Calculated properties

When the (110) surface of ScHfCo2 (Fm-3m) (6.7 Å film) is calculated with DFT (PBE), the net spin moment is 0.0 μ_B/atom.
When Ti3ZrCrN5 (No. 8) is calculated with WC, the electron spin polarization in an energy window around EF is 4.90 % and the largest atomic spin magnetic moment is 1.822 μ_B.
We ran HSE06@PBE on an atomically thin sheet of TaNbMo2O11 (No. 160) (2 layers) (remark: doubtful) and found that its IP is 9.9 eV.
We ran r2SCAN meta-GGA on a neutral H vacancy (site 3 of 4) in CaMgH4 (P21/m) (24-atom cell, from the pure elements) (remark: doubtful: it includes the strain energy of another functional's geometry) and found that its energy of formation is 1.4 eV.
When Hg4S2TeSe (No. 6) is calculated with Stillinger-Weber (force field), the transverse acoustic velocity vT in polycrystalline form is 1.542 km s⁻¹ and the ΘD (elastic) is 170.4 K.
We ran DFT (PBE) on LiSrCa3GaAs4 (No. 8) and found that its mean nearest-neighbour distance of Ca is 2.889 Å and its mean nearest-neighbour distance of Sr is 3.055 Å.
When Si substituting for Ge in YAl2Ge2 (P-3m1) (1 in 12) is calculated with DFT (PBEsol), the N(E) within ~0.4 eV of EF is 0.310 states/eV per atom.
We ran r2SCAN meta-GGA on the rutile GeO2 (100) surface (8.9 Å film) and found that its IP is 8.9 eV.
We ran DFT (PBEsol) on HfTa2C3 (No. 139) and found that its formation energy per atom is -0.8 eV atom⁻¹.
We ran DFT (PBEsol) on the Sc2O3 (100) surface (No. 12) (22.6 Å film) and found that its surface energy per unit area is 1.1 J m⁻².
When neutral Mo on the Ta site in TaWMo (No. 107) (27-atom cell) is calculated with r2SCAN meta-GGA, the N(E) within ~0.4 eV of EF is 0.379 states/eV per atom.
We ran HSE06 hybrid DFT on the GeSi3 (010) surface (No. 11) (7.8 Å film, hydrogen-capped) and found that its calculated band gap Eg is 2.4 eV.
When the D03-ordered Fe3Al (110) surface (8.0 Å film) is calculated with DFT-LDA, the net spin moment is 1.6 μ_B/atom.
We ran PET-OMat-S (machine-learned potential) on GeSi2C2Sn (No. 156) and found that its G_VRH is 59.76 GPa, its polycrystalline Young's modulus (Hill) is 151.6 GPa, its C11 is 183.1 GPa, its C12 is 63.12 GPa, its C13 is 60.74 GPa and its C33 is 256.3 GPa.
When the (0001) surface of dhcp Al (P63/mmc) (11.8 Å film) is calculated with PET-OMat-S (machine-learned potential), the surface energy per unit area is 0.7 J m⁻². Experiment gives Al (phase not stated) a mean surface energy of 1.08 J/m² (at melting point).
We ran DFT (PBEsol) on the wurtzite AlN (11-20) surface (7.8 Å film) and found that its IP is 5.7 eV. Measurements on AlN (P63mc) find an ionisation energy of 9.5 eV (air-exposed epitaxial film, unchanged after sputter and anneal, synchrotron ARUPS).
We ran r2SCAN+D3(BJ) on Bi substituting for Nb (next to 2 S and 4 Se) in NbSSe (Pm) (12.5% Bi) and found that its N(E) within ~0.4 eV of EF is 0.423 states/eV per atom.
We ran DFT (PBEsol) on Zr4CN (No. 65) and found that its formation energy per atom is -1.0 eV atom⁻¹.
We ran PET-MAD-S 1.6 (machine-learned potential) on In2PSb (No. 156) and found that its K0 is 52 GPa.
When the wurtzite ZnO (10-10) surface (No. 186) (11.2 Å film) is calculated with PBE+rVV10L, the EA is 4.9 eV. In experiments on it, the electron affinity is 4.6 eV ((10-10) face).
We ran SevenNet-0 (machine-learned potential) on MnFeCo2 (No. 99) (remark: without LO-TO splitting) and found that its highest-frequency Γ mode without LO–TO splitting is 341 1/cm.
We ran DFT (PBE) on MgSnN2 (P3m1) and found that its atomic volume is 14 Å³/atom.
We ran DFT (PBE) on a neutral missing Ga atom in Ti2GaAs3 (No. 187) (24-atom cell, from the pure elements) and found that its energy of formation is 0.2 eV.
We ran HSE06 hybrid DFT on the half-Heusler HfPtGe (110) surface (No. 216) (10.8 Å film) and found that its EA is 4.1 eV.